Calculated properties

According to GFN1-xTB (tight binding), Al2AsP in P-4m2 (under uniaxial strain of -3% in the [001] direction) has an average volume per atom of 21 Å³ per atom.

At the DFT (LDA) level, FePtNi6 in P4/mmm (under biaxial strain of +1% in the (110) plane) shows a magnetization M of 0.8 μ_B/atom.

At the DFT-PBEsol level, LuTaO4 (lutetium orthotantalate) in Cmmm shows a bulk modulus B_0 of 195 GPa.

According to PBE+U, NaMn5F12 in Cmmm has a magnetization M of 1.3 μ_B/atom.

At the DFT-PBE level, Pb5Ge7 in P3 (on the lattice of Sn5Ge7) shows a mean nearest-neighbor separation of 2.577 angstrom and an avg. NN distance at the Pb site (4 neighbors) of 2.759 angstrom.

According to DFT-PBEsol, MnCoNi2 in Pmm2 (under biaxial strain of -4.5% in the (001) plane) has a cell parameter a of 3.321 angstrom, a unit cell dimension b of 3.338 angstrom, a lattice constant c of 10.92 angstrom, a ρ of 9.511 g/cm3, a mean nearest-neighbor separation of 2.355 angstrom and a minimum first-shell distance around Ni of 2.355 angstrom.

According to HSEsol, cubic gallium monoarsenide has a theoretical band gap of 0.9 eV. In experiments on it, the band gap is 1.43 eV (sphalerite, at Γ).

According to DFT-PBE, LuCu6Al6 in Immm (+1.6% biaxial strain in the (001) plane, other dimensions held) has a mean nearest-neighbor separation of 2.618 angstrom, a minimum first-shell distance around Cu of 2.536 angstrom and a distance from Cu to its farthest first-shell neighbor of 2.766 angstrom.

At the r2SCAN+rVV10 level, SnO (tin(II) oxide) in Pmn21 shows an average volume per atom of 19 Å³ per atom. Experimentally, SnO (P4/nmm) has a volume of 17.46 Å³/atom (diffraction).

At the GW (G0W0@PBE) level, MgSiN2 (magnesium silicon nitride) in R3m shows a theoretical smallest direct gap of 2.987 eV. In the lab, MgSiN2 (Pna21) shows a smallest direct gap of 6.35 eV (film, optical transmittance).

According to DFT-PBEsol, CoAu2Cu in C2/m has an electronic density of states near the Fermi level (within about 0.2 eV) of 1.007 states/eV per atom, a mean magnitude of the group velocity on the Fermi surface of 2.636 10⁵ m/s, a spin polarization near the Fermi level of -72.42 % and a maximum site-projected spin moment of 1.726 μ_B.

According to PET-OMAD-S (machine-learned potential), Hf2N2S in P63/mmc has an average volume per atom of 14 Å³ per atom.

According to DFT-PBEsol, MnIr2NiAl4 in Cmmm has a ΔH_f of -0.7 eV atom⁻¹.

At the SevenNet-l3i5 (machine-learned potential) level, HfV2MoN4 in P2/m shows a ΔH_f of -1.0 eV atom⁻¹.

At the PET-OMAD-S (machine-learned potential) level, CdHgTe2 in P3m1 (under uniaxial strain of +1% in the [11-20] direction) shows a strain energy E_s of 0.334 meV atom⁻¹ and a uniaxial stress (tension positive) of 0.322 GPa.

According to DFT-PBEsol, Pd2In3 in P-3m1 has an average volume per atom of 20 Å³ per atom.

At the HSE06@PBE level, HfSnO4 in P-4m2 shows a theoretical band gap of 3.1 eV.

According to DFT-PBE, KHF2 in I4/mcm (-1.2% biaxial strain in the (110) plane) has an average volume per atom of 14 Å³ per atom. Measurements on unstrained KHF2 (I4/mcm) find a volume of 13.68 Å³/atom (diffraction).

According to SevenNet-0 (machine-learned potential), zinc-blende HgSe in F-43m has a longitudinal sound speed in the polycrystalline material of 2.679 km/s, a speed of sound (shear waves, polycrystal) of 1.100 km/s and a θ_D^el of 118.2 K. Measurements on it find a Debye temperature of 151 K (from elastic constants, 10 MHz pulse-echo elastic constants).

At the DFT-PBE level, TiO2 (titanium(IV) oxide) in Fd-3m (under uniaxial strain of -1.6% in the [001] direction) shows a strain energy E_s of 0.732 meV atom⁻¹ and a uniaxial stress (tension positive) of -0.534 GPa.

According to PET-OMat-S (machine-learned potential), Nb2O5 (diniobium pentoxide) in I4/mmm (under 7.5 GPa pressure) has an average volume per atom of 19 Å³ per atom. Experimentally, Nb2O5 (C2/c) at ambient pressure has a volume of 11.91 Å³/atom (diffraction).

At the DFT-PBE level, a two-dimensional crystal of HfTiS2Se2 (uniaxial strain of +0.5% parallel to the shortest primitive vector) (remark: doubtful) shows a CBM depth below vacuum of 5.5 eV.

At the DFT (LDA) level, VTi3Si4 in Pm (cell parameters taken from HfTi3Si4) shows an electronic density of states near the Fermi level (within about 0.2 eV) of 0.562 states/eV per atom.

At the hybrid DFT (HSE06) level, Pb2TiSnO6 in P4mm shows a theoretical band gap of 2.9 eV.